Simulation summary

- niobium hafnium telluride (NbHfTe4) in P-6m2: rev-vdW-DF2 mean density of states in a window of roughly ±0.4 eV centred on EF 0.647 states/eV per atom
- ordered Sc0.75Al0.25N in C2/m, titanium-on-scandium substitution (TiSc) (site 1 of 2), 8.33% Ti: r2SCAN lattice parameter along the a axis 10.26 Å, lattice constant b 3.095 Å, cell parameter along the c axis 5.386 Å, average of the 6 shortest interatomic distances from the doping site 2.133 Å, relative change in volume per atom -1.560 %
- β-lead monoxide in Pbcm: PBE+D3(BJ) ΔHf -1.12 eV per atom [measured: formation enthalpy -217.3 kJ/mol (at 298 K)]
- tantalum niobium nitride (TaNbN) in P31m: r2SCAN lattice parameter along the a axis 5.299 Å, cell parameter along the c axis 4.958 Å, theoretical density 11.89 g cm⁻³, nearest-neighbor distance averaged over all atoms 2.152 Å, N–neighbour distance averaged over the 6 closest atoms 2.161 Å
- InCu3O2 in P2, (100) surface, 4.5 Å film: MACE-MPA-0+D3(BJ) (machine-learned potential) surface formation energy 0.90 J/m²
- Cs4Si2As3P in Cm: PBEsol ΔHf -0.49 eV per atom
- Ti6CN5 in C2/m, (100) surface, 9.0 Å film: PBE nearest-neighbor distance averaged over all atoms 2.059 Å, vertical distance between the film's topmost and bottommost nuclei 7.472 Å, minimum interatomic distance 2.002 Å
- B20 NiSi in P213, (001) surface, 9.0 Å film: LDA mean density of states in a window of roughly ±0.2 eV centred on EF 0.340 states/eV per atom
- 3C-carborundum, (110) surface, 12.3 Å film, hydrogen-capped: r2SCAN calculated min. direct gap 2.192 eV [measured: bulk SiC (cubic, F-43m): smallest direct gap 6.0 eV (300 K)]
- Ta4N5 in I4/m, (001) surface, 6.4 Å film: r2SCAN mean density of states in a window of roughly ±0.2 eV centred on EF 0.301 states/eV per atom
- SnGeSi in P3m1, neutral vacancy on the germanium sublattice (VGe) (next to 3 Ge and 1 Si), 36-atom cell, from the pure elements: PBE+D3(BJ) (remark: doubtful: it includes the strain energy of another functional's geometry) defect formation enthalpy ΔHf 2.37 eV
- FeCoNi in C2/m, (100) surface, 5.9 Å film: r2SCAN mean density of states in a window of roughly ±0.2 eV centred on EF 0.886 states/eV per atom, spin polarization ratio near the Fermi energy -70.59 %, largest atomic spin magnetic moment 2.689 μB
- CoFe in P-6m2, (11-20) surface, 6.1 Å film: PET-OMat-S (machine-learned potential) surface formation energy 2.32 J/m²
- niobium molybdenum selenide (NbMoSe4) in Pmma, two-dimensional structure, 1 layer: r2SCAN+D3(BJ)-ATM cleavage energy Ecl 0.35 J/m²
- molybdenum niobium sulfide (MoNbS4) in P-6m2, neutral vacancy on the niobium sublattice (VNb), under -1.2% of biaxial strain in the (0001) plane, 24-atom cell, from the pure elements: PET-MAD-S 1.6 (machine-learned potential) (remark: doubtful: it includes the strain energy of another functional's geometry) defect formation enthalpy ΔHf 5.74 eV
- SiSn in F-43m, (110) surface, 4.3 Å film, hydrogen-capped: LDA CBM depth below vacuum 2.92 eV
- Lu in P63/mmc, (11-20) surface, 10.4 Å film: r2SCAN surface formation energy 1.23 J/m²
- BiSb3Te6 in Cm, neutral tellurium antisite on the antimony site (TeSb) (site 2 of 3), 30-atom cell, from the pure elements: PBE+D3(BJ) defect formation enthalpy ΔHf 0.76 eV
- zinc-blende gallium(III) arsenide, (110) surface, 14.2 Å film: PBE valence band maximum below the vacuum level 4.91 eV [measured: ionisation energy 5.47 eV ((110) face)]
- magnesium manganese oxide (Mg4MnO5) in R-3m, neutral vacancy on the oxygen sublattice (VO) (site 3 of 3), 40-atom cell: LDA net spin magnetic moment per cell 19.99 μB, largest atomic spin magnetic moment 4.448 μB
- rock-salt calcium monoselenide, (001) surface, 8.9 Å film: GLLB-SC calculated bandgap energy 4.53 eV [measured: bulk CaSe (NaCl type, Fm-3m): band gap 3.85 eV (single crystal, 2 K, indirect, X conduction band to Gamma valence band)]
- WGeSi in I4mm, neutral vacancy on the germanium sublattice (VGe), 27-atom cell, from the pure elements: SevenNet-l3i5 (machine-learned potential) defect formation enthalpy ΔHf 0.77 eV
- MgS (magnesium sulphide) in P63mc, (10-10) surface, 6.9 Å film: RPBE (remark: doubtful: it includes the strain energy of another functional's geometry) surface formation energy 0.58 J/m²
- rock-salt aluminium arsenide in Fm-3m: PET-OMAD-S (machine-learned potential) mean atomic volume 18.0 Å³ per atom [measured: AlAs (F-43m): volume 22.67 Å³/atom (diffraction)]